{"formula": "silicon(IV) oxide", "sg": "P6222", "case": "biaxial ε∥ = +0.5%, (0001) plane", "xc": "GGA-PBEsol", "remark": "without LO-TO splitting", "highest optical phonon frequency at Γ [cm^-1]": 1174, "experimental value": "unstrained SiO2 (P42/mnm): highest zone-centre phonon = 966.2 cm⁻¹ (Raman)"}
{"formula": "MoWSTe3", "sg": "P3m1", "case": "uniaxial [11-20] strain of -2%", "xc": "mBJ", "remark": "doubtful", "hole effective mass mh* harmonically averaged over directions [m0]": 0.709}
{"formula": "ZnInAlO4", "sg": "Imma", "case": "+3.38% shear strain between [100] and [001]", "xc": "GGA-PBE", "effective mass of electrons [m0]": 0.24}
{"formula": "Al2NiCo", "sg": "R3m", "xc": "PET-OMat-S (machine-learned potential)", "lowest Γ-point phonon frequency excluding acoustic modes (imaginary reported as negative) [cm^-1]": 110.6}
{"formula": "Sn3Ti2S10", "sg": "C2/m", "case": "uniaxial [010] strain of +0.75%", "xc": "rev-vdW-DF2", "calculated direct band gap [eV]": 0.716}
{"formula": "MgCa", "sg": "Pm-3m", "xc": "PET-OMat-S (machine-learned potential)", "enthalpy of formation [eV per atom]": -0.1}
{"formula": "39R-carborundum", "case": "biaxial ε∥ = +3%, (0001) plane", "xc": "PET-OMAD-S (machine-learned potential)", "total energy per atom referenced to zero strain [meV/atom]": 31.05, "mean biaxial stress (tension positive) [GPa]": 15.14}
{"formula": "Ge3Si3N8", "sg": "Pm", "case": "biaxial ε∥ = +1.5%, (001) plane", "xc": "LDA", "hole effective mass mh* harmonically averaged over directions [m0]": 1.099}
{"formula": "VTa2CN2", "sg": "P3m1", "case": "lattice fixed to that of Ta2NbCN2", "xc": "GGA-PBE", "density of electronic states g(E) within roughly 0.2 eV on either side of the Fermi level [states/eV per atom]": 0.536}
{"formula": "YNbO4", "sg": "P21", "case": "-0.8% biaxial strain in the (100) plane", "xc": "MACE-MPA-0 (machine-learned potential)", "total energy per atom referenced to zero strain [meV/atom]": 1.433, "mean biaxial stress (tension positive) [GPa]": -2.299}
{"formula": "GeSi3", "sg": "R3", "xc": "PET-OMat-S (machine-learned potential)", "volume per atom [Å³ per atom]": 21}
{"formula": "CoIrGeSi", "sg": "P21", "case": "uniaxial [001] strain of +1%", "xc": "r²SCAN", "maximum first-shell Si–neighbour separation r_max [Å]": 3.102, "mean strain normal to the load axis [%]": -0.366}
{"formula": "In2PAs", "sg": "P-4m2", "xc": "GGA-PBEsol", "C44 [GPa]": 37.95, "VRH Poisson's ratio": 0.293, "empirical-model Hv [GPa]": 4.331, "polycrystalline P-wave velocity [km s⁻¹]": 4.335, "transverse elastic wave velocity in the polycrystal [km s⁻¹]": 2.347, "Debye temperature from elastic wave velocities [K]": 260.7}
{"formula": "TaK3O8", "sg": "I-42m", "xc": "PET-OMAD-S (machine-learned potential)", "volume per atom [Å³ per atom]": 15}
{"formula": "MgPb2Se3", "sg": "P-3m1", "xc": "GGA-PBE", "enthalpy of formation [eV per atom]": -0.8}
{"formula": "iron sesquisulfide", "sg": "R-3c", "case": "uniaxial [0001] strain of -1.5%", "xc": "GGA-PBE", "remark": "doubtful", "density of electronic states g(E) within roughly 0.2 eV on either side of the Fermi level [states/eV per atom]": 0.417}
{"formula": "BaMn2F8", "sg": "I422", "xc": "PBE+U", "lattice parameter a [Å]": 5.563, "lattice constant c [Å]": 12.22}
{"formula": "Ti3HfO8", "sg": "Cm", "case": "biaxial ε∥ = +1%, (100) plane", "xc": "GFN1-xTB (tight binding)", "calculated direct band gap [eV]": 1.830}
{"formula": "PdCaBr6", "sg": "R-3", "xc": "PET-MAD-S 1.6 (machine-learned potential)", "C44 [GPa]": 14.76, "VRH Poisson's ratio": 0.305, "polycrystalline P-wave velocity [km s⁻¹]": 3.116, "transverse elastic wave velocity in the polycrystal [km s⁻¹]": 1.651, "Debye temperature from elastic wave velocities [K]": 179.3}
{"formula": "NbMoS3Se", "sg": "Pm", "xc": "r²SCAN+rVV10", "D_calc [g/cc]": 5.220, "average nearest-neighbour interatomic distance [Å]": 2.441, "lattice parameter a [Å]": 5.722, "b [Å]": 3.299, "lattice constant c [Å]": 6.416, "angle between the a and c axes of the conventional cell [deg]": 107.0}
{"formula": "NbLi", "sg": "Pmma", "xc": "r²SCAN", "volume per atom [Å³ per atom]": 18}
{"formula": "Sn2PbBaO6", "sg": "P4/mmm", "xc": "PBEsol+D3(BJ)", "remark": "doubtful", "hole effective mass mh* harmonically averaged over directions [m0]": 1.428}
{"formula": "Ni3PtGe2Si2", "sg": "Pm", "xc": "r²SCAN", "density of electronic states g(E) within roughly 0.2 eV on either side of the Fermi level [states/eV per atom]": 0.274}
{"formula": "GeSi2Sb4", "sg": "P21/m", "xc": "PET-OMat-S (machine-learned potential)", "remark": "without LO-TO splitting", "highest optical phonon frequency at Γ [cm^-1]": 330}